DFT (PBEsol) gives AuCuIn2 [P-3m1] a calculated Eg of 0.00 eV.
HSE06 hybrid DFT gives Cu2InGaO4 [P-3m1] (under 9 GPa pressure) a calculated Eg of 2.07 eV.
WC gives GaAlSb2 [P-4m2] (cell parameters taken from GaAlBi2) a calculated Eg of 0.00 eV.
DFT (PBE) predicts that cubic CaTiO3 has a calculated Eg of 1.97 eV. In experiments on CaTiO3 (orthorhombic perovskite, Pnma), the band gap is 3.5 eV.
HSE06@PBE predicts that CdMgZn2Se2Te2 [Cmm2] has a calculated Eg of 1.72 eV.
vdW-DF-cx predicts that CaH12O6Br2 [P321] (+1% uniaxial strain along [0001]) has a calculated Eg of 4.41 eV.
revPBE+D3(BJ) predicts that Bi3SbS6 [R3m] has a calculated Eg of 0.50 eV.
rVV10 predicts that SnPtS4 [P-3m1] (+2.25% (0001) biaxial strain) has a calculated Eg of 0.29 eV.
vdW-DF gives Ge2Fe2O5 [P-3m1] a calculated Eg of 0.00 eV.
GLLB-SC predicts that a sheet of InOCl has a calculated Eg of 4.73 eV.
DFT-LDA predicts that WSeTe [P3m1] (-1.2% (0001) biaxial strain) has a calculated Eg of 0.51 eV.
DFT-LDA gives a sheet of W2Sn2STe7 a calculated Eg of 0.00 eV.
HSE06 hybrid DFT gives Ga2TeS [P-6m2] (-0.75% (0001) biaxial strain) a calculated Eg of 0.69 eV.
DFT (PBE) gives Ti3HfCN3 [Amm2] (+2.25% biaxial (100) strain at constant perpendicular cell length) a calculated Eg of 0.00 eV.
HSE06@PBE predicts that LuGa3O6 [Cm] has a calculated Eg of 4.07 eV.
HSE06 hybrid DFT predicts that SbSeS [C2/m] has a calculated Eg of 1.16 eV.
DFT (PBEsol) predicts that CoPdNi2 [R3m] has a calculated Eg of 0.00 eV.
GW (G0W0 from PBE) predicts that GeSiO4 [Cmmm] (under 4 GPa pressure) has a calculated Eg of 5.32 eV.
r2SCAN meta-GGA predicts that SiP2O7 [P63/m] (+1.5% (0001) biaxial strain) has a calculated Eg of 6.69 eV.
rVV10 predicts that CdSnS2 [P4mm] has a calculated Eg of 0.00 eV.
HSE06 hybrid DFT gives PI3 [R-3] (-1.5% [1-100] uniaxial strain) a calculated Eg of 2.65 eV.
DFT (PBEsol) predicts that La2CoCuSb4 [P-4m2] (-0.75% biaxial strain in the (001) plane) has a calculated Eg of 0.00 eV.
DFT-LDA predicts that Ni3Au3Sn2 [Pmm2] has a calculated Eg of 0.00 eV.
HSE06@PBE predicts that Sn3S2Se [C2/m] (-2% uniaxial strain along [001]) has a calculated Eg of 0.44 eV.
DFT (PBE) predicts that Sc2InHf2N5 [R-3m] (-2% uniaxial strain along [11-20]) has a calculated Eg of 0.36 eV.
rSCAN predicts that GeSi2S [Cm] (under 1.5 GPa pressure) has a calculated Eg of 0.00 eV.
DFT (PBE) gives Pd2Cu2InGa [P-6m2] (on the lattice of Ni2Cu2InGa) a calculated Eg of 0.00 eV.
HSE06@PBE predicts that AlB7N8 [Cmm2] (-3% strain along [001], no Poisson relaxation) has a calculated Eg of 5.34 eV.
HSE06@PBE predicts that InGa5Al2N8 [I-4m2] has a calculated Eg of 2.97 eV.
DFT (PBEsol) predicts that B-type Sc2O3 [C2/m] (+3% [001] uniaxial strain) has a calculated Eg of 3.44 eV. Measurements on unstrained Sc2O3 (cubic, Ia-3) find a band gap of 6.0 eV.
GW (G0W0 from PBE) gives Li6Se2ClI [P4/mmm] a calculated Eg of 5.09 eV.
DFT (PBE) predicts that KIn2CP [P4mm] (-0.75% (110) biaxial strain) has a calculated Eg of 0.00 eV.